DFT results

[PBEsol] Sc2Al2GeO8 (space group C2/m, monoclinic): static k value = 13.1
[MS2] GaAl2P2Sb (space group I-4m2) (remark: doubtful): harmonic average of the effective mass of holes over crystal directions = 0.271 m₀
[TM] Mg4Au4GaHg3 (space group P-43m): V/N = 21.5 Å³/atom
[r2SCAN] lithium lead chloride Li2PbCl4 (space group C2/m, monoclinic) (remark: without LO-TO splitting): highest Γ-point phonon frequency = 390 cm-1
[rev-vdW-DF2] CaFe2SiP (space group I4mm): calculated band gap = 0.00 eV
[HSE06] PbSi3CGe3 (space group Amm2, orthorhombic), (010) biaxial strain, ε = +2.25%: lowest zone-centre optic mode frequency (negative when imaginary) = 54.55 cm-1
[SevenNet-l3i5+D3(BJ) (machine-learned potential)] NO2 (space group P-1, triclinic), under an applied pressure of 2 GPa: V/N = 11.8 Å³/atom; vs expt.: NO2 (P21/c) at ambient pressure: volume 13.54 Å³/atom (228 K, diffraction)
[PET-OMat-S (machine-learned potential)] SrCa3N4H2 (space group P1, triclinic): polycrystalline shear modulus in the Voigt-Reuss-Hill approximation = 28.00 GPa, polycrystalline Young's modulus (Hill) = 70.71 GPa, highest zone-center phonon frequency of the computed cell = 1253 cm-1, energy of mixing ΔE_mix (reference states: Sr2N2H and Ca2N2H, both in space group C2/c) = 5.635 meV/atom, Voigt-Reuss-Hill Poisson ratio ν_VRH = 0.263, aggregate compressional wave velocity V_P = 5.572 km/s
[HSE06] SnSi7C8 (space group R3m, rhombohedral) (remark: doubtful: it includes the strain energy of another functional's geometry): ΔH_f = -0.09 eV/atom
[GW (G0W0 from r2SCAN)] gallium aluminum nitride GaAl4N5 (space group I4/m, tetragonal), ε_[001] = +1%, uniaxial: calculated band gap = 5.09 eV
[HSE06] Mg2Si (space group Fm-3m), -2% biaxial strain in the (111) plane: calculated E_g (direct) = 2.557 eV; vs expt.: unstrained Mg2Si (Fm-3m): smallest direct gap 2.17 eV (roughly, at 77 K, by reflectivity)
[SCAN+rVV10] SrCaS2 (space group R-3m), +3% biaxial strain in the (10-10) plane: V/N = 26.1 Å³/atom
[PBEsol] nickel tantalum fluoride NiTaF6 (space group Fm-3m, cubic) (remark: doubtful: the cell is unstable against strain in DFT): single-crystal elastic constant C11 = 37.41 GPa, single-crystal elastic constant C12 = 60.94 GPa, single-crystal elastic constant C44 = 4.83 GPa
[HSE06] AlPdGa (space group P-6m2): ΔH_f = -0.44 eV/atom
[LDA] K2PbHgCl6 (space group R3) (remark: doubtful: it includes the strain energy of another functional's geometry): ΔH_f = -1.45 eV/atom
[r2SCAN+rVV10] Hf-Au compound Hf3Au (space group Pm-3n, cubic): electronic density of states near the Fermi level (within about 0.4 eV) = 0.865 states/eV per atom